DFT results

Crystal; Space group; Case; Functional; Volume [Å³/atom]; experiment
Cu7P; Fm-3m; -; PET-MAD-S 1.6 (machine-learned potential); 11.6; -
ordered MgS₀.₅Se₀.₅; #166; 10 GPa; PET-OMAD-S (machine-learned potential); 16.8; -
Cd2GeSiAs4; I-4; -; SG4; 24.3; -
O3 Y2; #167; -; PET-OMAD-S (machine-learned potential); 14.3; O3 Y2 (Ia-3): volume 14.90 Å³/atom (295 K, diffraction)
Ba2SrCaS4; Cmmm; -; SevenNet-l3i5 (machine-learned potential); 30.1; -
ZrGa2; P6/mmm; -; HSE; 17.7; ZrGa2 (Cmmm): volume 17.69 Å³/atom (diffraction)
ZnSnCl6; R-3; -; DFT-LDA; 21.3; -
Cd2 Sn1 Te5 Zn2; #44; -; DFT-LDA; 32.6; -